Simulation summary

formula & space group & case & experiment & method & remark & result \\
\hline
CuInF4 & Cmmm & +5.4% shear strain between [010] and [100] & - & PBE+U & - & maximum spin magnetic moment on a single atom 0.131 Bohr magnetons \\
monoclinic VCl$_2$Br$_2$ & Cm & at 3 gigapascals & - & PBE+D3(BJ) & - & maximum spin magnetic moment on a single atom 1.114 Bohr magnetons \\
monoclinic AgFeHf$_2$F$_{11}$ & C2/m & - & - & DFT-r2SCAN & - & maximum spin magnetic moment on a single atom 3.740 Bohr magnetons \\
rhombohedral LaFeO3 & R-3c & spins alternating (0001) planes & LaFeO3 (orthorhombic perovskite, Pnma): ordered moment = 4.4 μB (for Fe, neutron diffraction) & WC & - & maximum spin magnetic moment on a single atom 3.797 Bohr magnetons \\
HgMnTe2 & P-4m2 & +0.75% biaxial strain in the (001) plane & - & DFT (LDA) & - & maximum spin magnetic moment on a single atom 3.923 Bohr magnetons; strain energy E$_s$ 0.362 meV/atom; mean in-plane stress σ$_∥$ (positive = tensile) 0.300 GPa \\
LaNd3Zr4O14 & R-3m & - & - & DFT-PBEsol & doubtful: the run may have ended in a false, metastable or unconverged electronic or spin state & maximum spin magnetic moment on a single atom 2.840 Bohr magnetons \\
VTe$_2$ & - & freestanding sheet & - & DFT-PBE & - & maximum spin magnetic moment on a single atom 0.965 Bohr magnetons \\
tetragonal Ba$_2$FeTaO$_6$ & P4/mmm & - & - & HSE03 & - & maximum spin magnetic moment on a single atom 4.230 Bohr magnetons \\
Co2WMoO8 & P2 & -3.6% uniaxial strain along [100], other dimensions held & - & PBEsol+U & - & maximum spin magnetic moment on a single atom 2.673 Bohr magnetons \\
tetragonal LaFeTi$_2$O$_6$ & I-42m & with the lattice vectors of LaFeSc$_2$O$_6$ & - & PBE+U & - & maximum spin magnetic moment on a single atom 3.636 Bohr magnetons \\
monoclinic MnBiS$_2$Cl & C2/m & - & - & DFT-PBEsol & - & maximum spin magnetic moment on a single atom 4.252 Bohr magnetons \\
SrSnCrNbO6 & F-43m & - & - & DFT-r2SCAN & not the ground state & maximum spin magnetic moment on a single atom 2.761 Bohr magnetons \\
monoclinic VCl$_2$ & C2/m & - & - & r2SCAN+rVV10 & - & maximum spin magnetic moment on a single atom 2.425 Bohr magnetons \\
tetragonal K$_2$NaMn$_2$F$_7$ & I4/mmm & - & - & PBE+U & - & maximum spin magnetic moment on a single atom 4.650 Bohr magnetons \\
orthorhombic Fe$_2$CoPt$_3$Ni$_2$ & Pmm2 & (001) in-plane biaxial strain of +1.5%, no out-of-plane cell relaxation & - & DFT-PBEsol & - & maximum spin magnetic moment on a single atom 3.048 Bohr magnetons; mean in-plane stress σ$_∥$ (positive = tensile) 7.404 GPa \\
CsVMo2O8 & P-3m1 & at 2 GPa & - & HSE03 & - & maximum spin magnetic moment on a single atom 1.685 Bohr magnetons \\
rhombohedral AgCrO$_2$ & R-3m & with the lattice vectors of NaCrO$_2$ & - & DFT-r2SCAN & - & maximum spin magnetic moment on a single atom 2.894 Bohr magnetons \\
hexagonal CsK$_2$Ni$_2$F$_9$ & P6$_3$/mmc & - & - & PBE+U & - & maximum spin magnetic moment on a single atom 2.290 Bohr magnetons \\
monoclinic Mg$_{17}$CoAl$_{11}$ & Cm & - & - & DFT-PBE & - & maximum spin magnetic moment on a single atom 0.000 Bohr magnetons \\
tetragonal perovskite PbVO$_3$ & - & - & - & PW91 & - & maximum spin magnetic moment on a single atom 0.897 Bohr magnetons \\
monoclinic H$_4$MnO$_2$BrCl & Cm & under uniaxial strain of +1% in the [010] direction & - & DFT-r2SCAN & - & maximum spin magnetic moment on a single atom 4.562 Bohr magnetons \\
PFeO3 & P4mm & at 5 GPa & - & SCAN & - & maximum spin magnetic moment on a single atom 3.913 Bohr magnetons \\
monoclinic LiFeP$_2$O$_7$ & P2$_1$ & FM ordering & LiFeP2O7 (P21): ordered moment = 4.6 μB (for Fe, at 1.5 K) & DFT-r2SCAN & - & maximum spin magnetic moment on a single atom 4.010 Bohr magnetons \\
hexagonal Gd2O3 & P-3m1 & -4.5% uniaxial strain along [1-100] & - & DFT-PBEsol & - & maximum spin magnetic moment on a single atom 6.752 Bohr magnetons; strain energy E$_s$ 10.20 meV/atom; applied uniaxial stress (σ > 0 for tension) -5.416 GPa \\